Task: estimate the MACE-MPA-0 (machine-learned potential) result for CuIn$_2$Al$_3$O$_8$ (Cm, monoclinic).
Answer: atomic volume 11.4 Å^3/atom

Task: estimate the PET-MAD-S 1.6 (machine-learned potential) result for Cu$_3$AsS$_4$ (Pmn2$_1$, orthorhombic).
Answer: atomic volume 18.1 Å^3/atom
Measurements on it find a volume of 18.46 Å³/atom (diffraction).